First-principles data

montroydite (HgO) (Pnma) / r2SCAN+D3(BJ) / cell volume per atom 16.2 Å3/atom; vs experiment: volume = 16.07 Å³/atom (diffraction)
Ti2PtAl3 (P63/mmc), +2% biaxial strain in the (0001) plane / MS-B86bl (remark: doubtful) / cell volume per atom 16.3 Å3/atom
PbSn2S3 (P-3m1) / mBEEF / cell volume per atom 25.4 Å3/atom
CsZnP (No. 187) / DFT-PBEsol / cell volume per atom 27.3 Å3/atom
CaMg2Hf9P3 (No. 164) / MACE-MPA-0 (machine-learned potential) / cell volume per atom 22.8 Å3/atom
Hf2NbSe2Te4 (No. 156), (0001) biaxial strain, ε = +4.5% / r2SCAN+D3(BJ) / cell volume per atom 29.2 Å3/atom
PtCu5 (No. 123) / r2SCAN+SOC / cell volume per atom 12.2 Å3/atom
Zr5Ni4Al (No. 83), +0.8% [110] uniaxial strain / EAM (force field) / cell volume per atom 16.9 Å3/atom
Kr (No. 225) / PET-MAD-S 1.6+D3(BJ) (machine-learned potential) / cell volume per atom 47.1 Å3/atom
Cu2In4AsPSe4 (No. 21) / DFT-PBEsol / cell volume per atom 24.9 Å3/atom
CsAgS3 (No. 15), (001) biaxial strain, ε = +1% / DFT-PBEsol / cell volume per atom 27.1 Å3/atom
ScSiGeTaO8 (No. 119), (001) biaxial strain, ε = +2.4% / DFT-PBEsol / cell volume per atom 11.2 Å3/atom
Ti2FeCu (No. 123) / MACE-MPA-0 (machine-learned potential) / cell volume per atom 13.6 Å3/atom
NbCr3CN3 (No. 156) / PET-OMat-S (machine-learned potential) / cell volume per atom 9.1 Å3/atom
CuPN2 (No. 122) / DFT-HSE06 / cell volume per atom 9.6 Å3/atom
Na2La2SbCl5 (I4/mmm), at 1 GPa / r2SCAN+D3(BJ) / cell volume per atom 32.3 Å3/atom